DFT results

Within PET-OMat-S (machine-learned potential), CoRu4 (R-3m) (+2.4% biaxial strain parallel to (0001)) is found to have a volume of 13.8 Å³/atom.
BAl2N2As (I-4m2) was studied in rev-vdW-DF2, where its volume equals 12.3 Å³/atom.
Zr3Hf2S7Se3 (P3m1) (-1.5% biaxial strain parallel to (0001)) was studied in rev-vdW-DF2, where its volume equals 22.5 Å³/atom.
Experiment gives unstrained AlSb (F-43m) a volume of 28.86 Å³/atom (diffraction). Within DFT-r2SCAN, wurtzite AlSb (-1.5% strain applied along the [0001] axis) is found to have a volume of 29.3 Å³/atom.
In experiments on unstrained BaTe (Fm-3m), the volume is 42.62 Å³/atom (diffraction). Within DFT-PBEsol, NaCl-type BaTe (+2.4% strain applied along the [001] axis) is found to have a volume of 42.7 Å³/atom.
InNi2Eu2 (P4/mbm) was studied in PBE+U, where its volume equals 22.9 Å³/atom.
Within SevenNet-l3i5 (machine-learned potential), Zr2Hf2C3N (R-3m) (-3.6% biaxial strain parallel to (0001)) is found to have a volume of 12.1 Å³/atom.
Experiment gives MgKF3 (Pm-3m) a volume of 12.70 Å³/atom (diffraction). perovskite MgKF3 (Pm-3m) was studied in PET-OMat-S+D3(BJ) (machine-learned potential), where its volume equals 12.9 Å³/atom.
Within DFT-PBE, Cd3MgF8 (Immm) is found to have a volume of 14.8 Å³/atom.
GaBP2 (R3m) (under 4.5 GPa) was studied in AM05, where its volume equals 15.3 Å³/atom.
Ge8SSe7 (Pm) (+3% biaxial strain parallel to (001)) was studied in rev-vdW-DF2, where its volume equals 24.3 Å³/atom.
In the lab, unstrained C (Fd-3m) shows a volume of 5.67 Å³/atom (303 K, diffraction). cubic diamond (C) (+2.4% biaxial strain parallel to (001)) was studied in DFT-PBEsol, where its volume equals 5.8 Å³/atom.